Co1 Nb1 O4 (Cmmm, no. 65) by DFT (PBEsol) → mean atomic volume 10 Å3/atom [lab value: Co1 Nb1 O4 (C2/m): volume = 11.76 Å³/atom (diffraction)]
ordered In0.6Ga0.4Sb (R3m, no. 160), +1.5% equibiaxial strain in (0001) by DFT-LDA → mean atomic volume 32 Å3/atom
Bi1 Ge1 In1 Se4 (I-4m2, no. 119) by DFT (PBEsol) → mean atomic volume 25 Å3/atom
ordered Sn0.5Ge0.5 (C2/m, no. 12), +1.5% equibiaxial strain in (001) by DFT (PBEsol) → mean atomic volume 23 Å3/atom